Simulation summary

Compound & Space group & Method & E$_{form}$ [eV atom⁻¹] & experimental value \\
\hline
Dy$_4$Zn$_3$Al$_3$As$_9$ & #164 & r2SCAN meta-GGA & -0.89 & - \\
Ta3IrAl2 & P6/mmm & r2SCAN meta-GGA & -0.37 & - \\
KLaWO5 & P212121 & r2SCAN meta-GGA & -2.80 & - \\
La$_{10}$Zn$_6$O$_{21}$ & #42 & r²SCAN+U & -3.02 & - \\
Lu$_2$HgO$_4$ & #12 & r2SCAN meta-GGA & -2.85 & - \\
La2CuAl3 & P6/mmm & r2SCAN meta-GGA & -0.41 & - \\
Cr$_5$Si$_3$ & #140 & r2SCAN meta-GGA & -0.19 & formation enthalpy = -270 kJ/mol \\
Cs2LuYSi2S8 & P21 & r2SCAN meta-GGA & -1.65 & - \\
α-MoSi2 & I4/mmm & r2SCAN meta-GGA & -0.47 & formation enthalpy = -137.1 kJ/mol (298 K, combustion calorimetry) \\
Ca$_2$La$_2$MgC$_9$ & #224 & r2SCAN meta-GGA & -0.21 & - \\
MgInTe$_2$ & #166 & r²SCAN+rVV10 & -0.58 & - \\
AgCu$_4$ZnO$_8$ & #8 & r2SCAN meta-GGA & -0.62 & - \\
Ti$_4$ReN$_5$ & #87 & r2SCAN meta-GGA & -1.44 & - \\
TiFeIrGa & #216 & r²SCAN+rVV10 & -0.61 & - \\
CaO2 & C2/c & r²SCAN+rVV10 & -2.23 & CaO2 (I4/mmm): formation enthalpy = -157.5 kcal/mol \\
Ca$_2$Pd$_6$Si & #166 & DFT-LDA & -0.78 & - \\